VASP (PBEsol with hybrid band edges) run on GaP, doped with 10^17.7 cm⁻³ C, grown at 700 °C with anion share 0.2 and 10^−2 bar of hydrogen, annealed at 500 °C finished: log10 of the free hole concentration p in cm⁻³ = 17.49, log₁₀(compensating charge density/cm⁻³) = 16.7, supersaturation in energy terms = 1.17 eV
r2SCAN+U, scaled to measurement run on CdClF in P4/nmm, tetragonal, ion: Mn2+ finished: r2SCAN+U-derived photon energy of Mn(II) emission = 1.90 eV
vdW-DF3-opt2 run on KRhP in P4/nmm, tetragonal finished: average volume per atom = 25.9 Å3/atom
DFT-r2SCAN run on thallium tetrafluoroborate in Pnma, orthorhombic finished: electronic dielectric permittivity εel (r2SCAN meta-GGA) = 2.36
PBE barriers and bonds in kinetic Monte Carlo run on Ag deposited on Ag(100) at 260 K at a rate of 0.02 ML/s finished: log₁₀ of the nucleation density in islands/cm² = 12.45, uncovered fraction of the seed surface after depositing 1 ML = 10.3 %
DFT-PBE run on thorium monoxide in Fm-3m, cubic, (100) facet finished: work function Φ = 2.83 eV
VASP (PBEsol) run on MgSe, doped with 10^17.65 cm⁻³ Li, grown at 680 °C with anion share 1 finished: log10 of the free hole concentration p in cm⁻³ = 13.53, log₁₀(solubility/cm⁻³) = 20.74, supersaturation in energy terms = -0.390 eV
DFT-r2SCAN run on LaNiSi in I41md finished: D_calc = 6.11 g/cc, cohesive energy of the solid = 5.15 eV per atom, DOS at the Fermi level = 0.81 per eV per atom
r2SCAN+rVV10 run on cesium cadmium phosphate in I-4, tetragonal finished: average volume per atom = 20.0 Å3/atom; vs measured: CsCdPO4 (P21): volume 17.27 Å³/atom (100 K, diffraction)
HSE06+D3 run on TlCuI2 in I4/mcm finished: calculated band-gap energy = 1.39 eV
r2SCAN+rVV10 run on InGeI3 in Pna21 finished: net spin moment = 0.00 μ_B/atom
DFT-r2SCAN run on As3O4I in P2/c, monoclinic finished: E_f = -0.98 eV per atom
r2SCAN+U run on Sr2MnFeO6 in P4/mmm, tetragonal finished: average volume per atom = 11.3 Å3/atom
r2SCAN+rVV10 run on Li2MgS2 in P-3m1, trigonal finished: average volume per atom = 15.9 Å3/atom
r2SCAN+rVV10 run on Zn2TeSe in R3m, rhombohedral finished: E_f = -0.65 eV per atom
DFT-HSE06 run on CaCu2S2 in P-3m1, trigonal finished: calculated minimum direct energy gap = 2.42 eV